O1 S6 Sn2 Sr2 Zn1 (space group #113) by PBEsol → calculated band gap 1.9 eV; vs observed: band gap = 3.52 eV
orthorhombic SiSe2 by HSEsol → calculated band gap 2.8 eV; vs observed: SiSe2 (phase not stated): band gap = 2.4 eV
RbOs2O6 β-pyrochlore by PBE0 → calculated band gap 0.0 eV; vs observed: band gap = 0 eV (a metal, no gap)
Re4 Si7 (space group #8) by HSE06 → calculated band gap 0.4 eV; vs observed: ReSi1.75 (alloy, triclinic, P1): band gap = 0.15 eV (298 K, indirect, optical measurements)
Ba4 Ga4 Se12 Sn1 (space group #114) by B3LYP → calculated band gap 2.5 eV; vs observed: band gap = 2.16 eV (tetragonal)
RbSb (space group P212121), on the r2SCAN+rVV10 structure by CAM-B3LYP → calculated band gap 3.5 eV; vs observed: band gap = 0.88 eV
rocksalt SnTe by optB86b-vdW → calculated band gap 0.0 eV; vs observed: band gap = 0.3 eV (NaCl type)
B3 Ca5 F1 O9 (space group #8), r2SCAN-optimized structure by DD-RSH-CAM → calculated band gap 8.4 eV
Ca2 Ge1 (space group #62), r2SCAN-optimized structure by DD-RSH-CAM with spin-orbit coupling → calculated band gap 0.7 eV
Bi2 Nb2 O9 Sr1 (space group #36), r2SCAN-optimized structure by an optimally tuned hybrid with spin-orbit coupling → calculated band gap 4.0 eV; vs observed: band gap = 3.43 eV (orthorhombic)
orthorhombic Ag8GeS6 by PBE0 → calculated band gap 2.2 eV; vs observed: band gap = 1.39 eV (single crystal, photocurrent quantum yield spectra)
CsB3O5 (space group P212121), on the r2SCAN structure by mBJ → calculated band gap 8.3 eV; vs observed: optical gap = 7.42 eV (absorption edge)